Simulation summary

| crystal | symmetry | system | theory | remark | result | experiment |
|---|---|---|---|---|---|---|
| MoCrB<sub>8</sub> | P-1 | - | PBEsol | - | density of states within about 0.4 eV of the Fermi level 0.115 states/eV per atom | - |
| ordered Rb<sub>0.5</sub>K<sub>0.5</sub>CuO<sub>2</sub>(010) surface | Amm2 | 7.0 Å film | PW91 | doubtful: it includes the strain energy of another functional's geometry | surface energy 0.3 J/m2 | - |
| Si<sub>4</sub>GeC<sub>3</sub> | P-43m | Sn dopant on a Si site, 1 in 16 | PBE | doubtful | density of states within about 0.4 eV of the Fermi level 0.111 states/eV per atom | - |
| BeGePAs | R3m | neutral antisite Be on the Ge sublattice, 28-atom cell, from the pure elements | PBEsol | - | formation energy 0.2 eV | - |
| ordered Hg<sub>0.5</sub>Cd<sub>0.5</sub>Se | - | (11-20) slab, about 9 Å thick, with S for the outermost Se | PBEsol | - | ionization energy 5.8 eV | - |
| rhombohedral BaTiO<sub>3</sub> | - | neutral Ti vacancy, 35-atom cell | PBEsol | - | mean outward shift of the defect site's first shell of neighbours 0.270 Å; largest shift of a host atom 0.283 Å | - |
| SrZrO<sub>2</sub> | R3m | - | HSE06@PBE | - | computed band gap 0.9 eV | - |
| NbAl<sub>3</sub> | - | (100) slab, about 8 Å thick, with W for the outermost Al | PBE | - | work function 4.9 eV | - |
| rutile TiO<sub>2</sub> | - | neutral Ti vacancy, 48-atom cell, O-rich | PBE | doubtful | formation energy 5.2 eV | - |
| Al<sub>2</sub>B<sub>3</sub>N<sub>5</sub> | Cm | neutral Al vacancy (site 2 of 2), 30-atom cell | PBEsol | - | computed widest gap near the Fermi level 3.071 eV; computed gap between filled and empty levels 0.000 eV | - |
| ordered In<sub>0.5</sub>Al<sub>0.5</sub>As<sub>0.5</sub>Sb<sub>0.5</sub> | R3m | neutral antisite In on the As sublattice, 28-atom cell | HSE06 | - | net spin moment of the cell 2 μB; largest spin moment on one atom 0.235 μB | - |
| TiZrCN | P4mm | vanadium dopant on a Zr site (next to 5 C and 1 N), 25% V | PBEsol | - | density of states within about 0.4 eV of the Fermi level 0.323 states/eV per atom | - |
| pyrite-type PdSe<sub>2</sub> | - | - | LDA | - | density of states within about 0.4 eV of the Fermi level 0.551 states/eV per atom | - |
| InGaAl2Sb4 | Pm | - | PBEsol | - | volume 30 Å³/atom | - |
| B1 LaTe(001) surface | - | 13.0 Å film | RPBE | - | density of states within about 0.2 eV of the Fermi level 0.652 states/eV per atom | - |
| 2H-BaMnO3 | P63/mmc | - | PBEsol | not the ground state | lattice constant a 5.671 Å; lattice constant c 4.852 Å; density 5.904 g/cm³; mean distance to the nearest neighbour 2.089 Å; mean distance from Ba to its 12 nearest neighbours 2.934 Å | a = 5.7, c = 4.8 Å (BaNiO3 type, low-temperature form); BaMnO3 (β, hexagonal, P63/mmc): density 6.07 g/cm³ (pycnometry) |
| CdFeO<sub>2</sub> | R-3m | neutral Cd vacancy, 28-atom cell, from the pure elements | PBEsol | doubtful: it includes the strain energy of another functional's geometry | formation energy -0.3 eV | - |
| InAl<sub>2</sub>N<sub>3</sub> | P3m1 | Pb dopant on an Al site (site 2 of 4), 25% Pb | PBEsol | doubtful: the moment doesn't fit the electron count, so bands are partly filled on this k-mesh | net spin moment of the cell 0.654 μB; largest spin moment on one atom 0.210 μB | - |
| PdNi | R-3m | neutral Pd vacancy, 32-atom cell, Ni-rich | PBE | - | formation energy 1.5 eV | - |
| NiAs-type PtSb | - | - | PET-MAD-S 1.6 (machine-learned potential) | - | volume 21 Å³/atom | volume 20.10 Å³/atom (diffraction) |
| HfSiO<sub>4</sub>(010) surface | Cmmm | 9.8 Å film | PBEsol | - | electron affinity 5.7 eV | - |
| BaCuO2 | Cmcm | (001) surface, 4.0 Å film | r2SCAN | - | electron affinity 3.3 eV | - |
| Hf<sub>2</sub>TiVO<sub>8</sub> | Pm | Cl dopant on an O site (site 3 of 8), 1 in 16 | PBEsol | - | lattice constant a 6.225 Å; lattice constant b 3.859 Å; lattice constant c 9.024 Å; mean distance from the doped site to its nearest neighbour 2.480 Å; change in volume per atom -1.187 % | - |
| rock-salt CsF | Fm-3m | neutral F vacancy, 32-atom cell | PBEsol | - | mean outward shift of the defect site's first shell of neighbours 0.102 Å; largest shift of a host atom 0.102 Å | - |